Calculated properties

r2SCAN+rVV10 run on PdC10N2H10I2 [C2/m] finished: occupation n_2p per C atom = 2.9, VBM-referenced center of mass of the occupied C 2p partial DOS = -5.74 eV, occupation n_5p per I atom = 5.4, VBM-referenced center of mass of the occupied I 5p partial DOS = -1.11 eV
r2SCAN+rVV10 run on Cu₂CrTe₄ [I-42m] finished: occupation n_5p per Te atom = 4.4, DOS-weighted average of E − EF over occupied Te 5p states = -2.62 eV
r2SCAN+rVV10 run on BaAuSe₃ [P2₁/m] finished: ΔHf = -0.91 eV atom⁻¹
r2SCAN+U run on Tutton salt Cs₂Mn(SO₄)₂·6H₂O finished: elastic shear modulus = 8.8 GPa, Young's modulus E = 23.6 GPa, transverse contraction ratio = 0.34, ρ = 2.78 g/cm³, incompressibility K = 24.8 GPa, universal anisotropy factor AU = 0.84 [observed: density = 2.7375 g/cm³ (Tutton salt, 293 K)]
r2SCAN+rVV10 run on Ba₂PtUS₆ [I4/m] finished: energy offset between the first and second valence bands = 0.08 eV
r²SCAN run on ZrCoRu₂B [P4/mmm] (remark: metallic, and in good metals electrons carry most of the heat) finished: Pugh's ratio B/G = 1.78, longitudinal speed of sound = 6.54 km s⁻¹, S-wave velocity VS = 3.71 km s⁻¹, vm = 4.12 km s⁻¹, Debye temperature = 520 K, minimum lattice contribution to the thermal conductivity = 1.4 W m-1 K-1
r²SCAN run on LaZn₅ [P6/mmm] finished: hyperbolic bandwidth = 0.00 eV, mean interband ε″ (800–2500 nm) = 36
r²SCAN run on NaMnPaS₄ [Imma] finished: b-axis electron effective mass = 3.6 m_0, electron effective mass along a = 29 m_0
r2SCAN+rVV10 run on EuAu₂Cl₈ [I422] finished: total magnetic moment per atom = 0.00 μ_B/atom
r²SCAN run on SrLa4N5 [Immm] finished: DOS(EF) = 0.61 per eV per atom
r²SCAN run on Y₃RhPt₂GaSn₂ [Amm2] finished: DOS(EF) = 0.46 per eV per atom
r²SCAN run on LaAgTa₂O₇ [I-4m2] finished: CBM effective mass = 0.56 m_0
r2SCAN+rVV10 run on BaTbAgTe₃ [Cmcm] finished: average Bader volume of Ag = 22.1 Å³, average Bader volume of Ba = 28.3 Å³, average Bader volume of Tb = 18.2 Å³, average Bader volume of Te = 41.3 Å³
r²SCAN run on Mg₄TaPt₅ [P4/mmm] finished: Ta 5d partial density of states at the Fermi level per eV per Ta atom = 0.95, Pt 5d partial density of states at the Fermi level per eV per Pt atom = 0.22
r2SCAN+rVV10 shifted to the HSE06 gap run on K₂PdBr₅ [I4mm] finished: computed excess of the optical onset over the energy gap = 0.35 eV, absorption threshold for vertical transitions at α = 10 μm⁻¹ = 1.40 eV, optical absorption coefficient for vertical transitions at a wavelength of 589 nm = 17 per μm, maximum theoretical PV efficiency for a 0.5-micrometer-thick absorber (direct absorption only) = 21.7 %
r²SCAN run on Ca₂GaSn₂ [P4/mbm] finished: wavelength of the reflectance dip = 460 nm, minimum reflectance of the dip = 50 %
r²SCAN run on Mg₅PdGa₄ [P4/mmm] finished: hyperbolic bandwidth = 0.00 eV, mean interband ε″ (800–2500 nm) = 57
r²SCAN run on K₃AuO₃ [P2₁/c] finished: minimum Au–O interatomic distance = 1.99 Å, minimum K–O interatomic distance = 2.52 Å
r²SCAN run on CaLaPt₈Ga₂ [P6/mmm] finished: ΔHf = -0.89 eV atom⁻¹
r2SCAN+rVV10 run on Y₆AsTe₃Se₂ [C2/m] finished: second-order elastic constant C44 = 60.1 GPa, second-order elastic constant C55 = 59.5 GPa, second-order elastic constant C66 = 41.5 GPa, second-order elastic constant C15 = -25.2 GPa, second-order elastic constant C25 = 25.7 GPa, second-order elastic constant C35 = 0.3 GPa
r2SCAN+SOC run on C₂₄H₁₉NO₅S [P1] finished: r2SCAN band gap with spin-orbit coupling = 2.73 eV
r2SCAN+rVV10 shifted to the HSE06 gap run on HfP₂O₆F₂ [P-3m1] finished: absorption threshold for vertical transitions at α = 1 μm⁻¹ = 7.41 eV, computed excess of the optical onset over the energy gap = 0.69 eV, absorption threshold for vertical transitions at α = 10 μm⁻¹ = 7.69 eV, optical absorption coefficient for vertical transitions at a wavelength of 589 nm = 0.00 per μm, maximum theoretical PV efficiency for a 0.5-micrometer-thick absorber (direct absorption only) = 0.0 %
r²SCAN run on Ca₂Au₁₂Zn₅ [R-3m] finished: volume-specific absorption cross-section σ_abs/V of a small sphere in H₂O (400–700 nm) = 29 μm²/μm³, volume-specific absorption cross-section σ_abs/V of a small sphere in H₂O (700–1350 nm) = 2.3 μm²/μm³
r²SCAN run on Y₃Mg₃PdGe₂ [P-62m] finished: bulk modulus B = 76 GPa
r²SCAN run on epsilon-FeSi [P2₁3] finished: Pugh's ratio B/G = 1.47, longitudinal speed of sound = 7.70 km s⁻¹, S-wave velocity VS = 4.60 km s⁻¹, vm = 5.09 km s⁻¹, Debye temperature = 682 K, minimum lattice contribution to the thermal conductivity = 1.9 W m-1 K-1 [observed: Debye temperature = 515 K (calorimetric)]
r2SCAN+rVV10 run on Na₂Al₂Te₃S [C2] finished: size of the Al NMR quadrupolar coupling CQ = 4.67 MHz, highest ν_NQR(Al) = 1.32 MHz, zz component of the S electric-field-gradient tensor in its principal axis system = -6.68 ×10²¹ V/m², electric field gradient asymmetry η at the sulfur nucleus = 0.98, size of the S NMR quadrupolar coupling CQ = 11.2 MHz, highest ν_NQR(S) = 6.44 MHz
r2SCAN+rVV10 run on LaIBr2 [Cmcm] finished: effective mass of holes in the c direction = 0.50 m_0, mh* along a = 1.9 m_0, hole effective mass along [010] = 3.1 m_0
HSE run on Mg3CdTe4 [P-4m2] finished: computed Eg = 2.77 eV [observed: Mg3CdTe4 (alloy, F-43m): band gap = 2.8 eV (film)]
r2SCAN+rVV10 run on K₃Ce₃CrS₈ [R-3m] finished: magnetization = 0.14 T, electron spin polarisation at εF = 100 %
r²SCAN run on K4Ti2(PO4)F9 [P21/c] finished: ΔHf = -3.28 eV atom⁻¹
HSE run on Rb₅TaTl₂As₄ [Pnma] finished: computed smallest valence-to-conduction band separation at the same k-point = 2.12 eV, computed Eg (with SOC) = 2.02 eV, computed smallest direct gap including spin–orbit coupling (SOC) = 2.04 eV
r2SCAN+rVV10 run on CsK₃Zn₄Cl₁₂ [R32] finished: zz component of the Cs electric-field-gradient tensor in its principal axis system = 2.55 ×10²¹ V/m², electric field gradient asymmetry η at the cesium nucleus = 0.00, size of the Cs NMR quadrupolar coupling CQ = 0.211 MHz, highest ν_NQR(Cs) = 0.045 MHz, zz component of the K electric-field-gradient tensor in its principal axis system = 0.132 ×10²¹ V/m², electric field gradient asymmetry η at the potassium nucleus = 0.99